Simulation summary

Experimentally, unstrained Cu2O (Pn-3m) has a band gap of 2.1 eV (direct).
Task: estimate the r2SCANh result for cuprite (Cu$_2$O) (+2.4% biaxial strain in the (111) plane).
Answer: calculated band gap 1.50 eV

Task: estimate the rVV10 result for Sn$_2$NbScF$_6$ (Amm2, no. 38).
Answer: volume 16.5 Å³ per atom

Task: estimate the PET-OMAD-S+D3(BJ) (machine-learned potential) result for SbScSe$_2$Te (R3m, no. 160) (remark: without LO-TO splitting).
Answer: highest zone-center phonon 264 cm⁻¹

Q: What does optB88-vdW give for 2H-WSe2 (P63/mmc)?
A: The lowest optical phonon at the zone centre (negative if imaginary) is 23.12 cm⁻¹.

Experimentally, SiC (R3m) at ambient pressure has a volume of 10.36 Å³/atom (diffraction).
Task: estimate the DFT (PBE) result for SiC (P3m1, no. 156) (at 4.5 GPa).
Answer: volume 10.3 Å³ per atom

Task: estimate the DFT (PBE) result for RuHfSr$_2$O$_6$ (P4/mcc, no. 124) (-1.2% biaxial strain in the (001) plane) (remark: doubtful).
Answer: magnetic moment 0.20 μB per atom

In experiments on CdF2 (fluorite, Fm-3m), the Poisson's ratio is 0.358 (295 K, Hill average of single-crystal constants, ultrasonic pulse).
Task: estimate the DFT (PBEsol) result for CdF2 (P42/mnm) (remark: doubtful).
Answer: Poisson's ratio (Hill average) 0.400

Q: What does DFT (PBEsol) give for TiGeO$_4$ (F-43m, no. 216) (at 6 GPa)?
A: The volume is 21.8 Å³ per atom.

In the lab, AlGaO3 (alloy, R-3c) shows a band gap of 6.45 eV (film, XPS energy-loss onset).
Task: estimate the PBE0@PBE result for AlGaO$_3$ (R3c, no. 161) (-0.75% biaxial strain in the (10-10) plane).
Answer: calculated smallest direct gap 6.602 eV

Experimentally, Mg0.5Zn0.5O (alloy, P63mc) has a band gap of 4.5 eV (film).
Q: What does DFT (PBEsol) give for ordered Mg$_{0.5}$Zn$_{0.5}$O (P3m1, no. 156) (+0.8% biaxial strain in the (0001) plane)?
A: The calculated smallest direct gap is 1.498 eV.

Task: estimate the EAM (force field) result for AlCuCo (F-43m, no. 216).
Answer: longitudinal speed of sound in a polycrystal 4.704 km/s, transverse speed of sound in a polycrystal 0.914 km/s and elastic Debye temperature 125.2 K

Q: What does DFT-LDA give for ordered W$_{0.5}$Mo$_{0.5}$S$_{1.75}$Se$_{0.25}$ (P3m1, no. 156) (at 1 GPa)?
A: The calculated band gap is 0.66 eV.

Task: estimate the DFT (PBEsol) result for TaNbN2 (Fdd2).
Answer: formation energy -1.37 eV per atom

Q: What does WC give for HgCd$_2$S$_2$Se (P3m1, no. 156) (remark: doubtful: the gap is so narrow that the bands may be crossed or inverted)?
A: The calculated smallest direct gap is 0.042 eV.

Experiment gives Cd0.25Zn0.75O (alloy, P63mc) a band gap of 2.46 eV (film, near-band-edge luminescence).
Q: What does HSE06@PBE give for ordered Cd$_{0.25}$Zn$_{0.75}$O (Amm2, no. 38)?
A: The calculated band gap is 1.75 eV.

Task: estimate the rev-vdW-DF2 result for SbBN$_2$ (P3m1, no. 156).
Answer: density 4.954 g/cm³, mean distance to the nearest neighbour 1.847 Å, lattice constant a 2.859 Å and mean distance from the Sb site to its first shell of neighbours 2.160 Å